DFT results

BaMoN2 [P4/nmm], on the lattice of BaSnN2 by vdW-DF-cx → computed band gap 0.00 eV
Na3AlGa2O6 [C2/m] by CAM-B3LYP → computed band gap 8.74 eV
SrAu [R$\bar{3}$m, rhombohedral] by vdW-DF-C09 → computed band gap 0.00 eV
Au6Sn2BiSb3 [Amm2] by DFT (r2SCAN) → computed band gap 0.00 eV
BaAs$_2$ [P2$_1$/m, monoclinic], at the lattice parameters of CaAs$_2$ by HSEsol → computed band gap 0.00 eV
InTaO$_4$ [C2/m, monoclinic], uniaxial strain ∥ [010]: +0.75% by RS-DDH → computed band gap 5.97 eV
Cd$_3$Pb$_2$STe$_4$ [R3m, rhombohedral], at the lattice parameters of Cd$_3$Hg$_2$STe$_4$ by DFT (PBEsol) → computed band gap 0.60 eV
TiAuZn [P4mm, tetragonal] by DFT (PBEsol) → computed band gap 0.00 eV
LaY$_2$Cu [P4/mmm, tetragonal] by SCAN → computed band gap 0.00 eV
monoclinic NiP$_2$, +3% biaxial strain in (010), no Poisson relaxation by hybrid DFT (HSE06) (remark: doubtful: the k-points may have missed a band edge, or a crossing of bands) → computed band gap 1.26 eV; vs measured: unstrained NiP2 (C2/c): band gap 0.73 eV (optical absorption edge at room temperature)
HfIrCu$_2$ [P4/mmm, tetragonal] by hybrid DFT (HSE06) → computed band gap 0.00 eV
Cd$_3$Mg$_2$S$_4$Te [R3m, rhombohedral] by GW (G0W0 from r²SCAN) → computed band gap 1.87 eV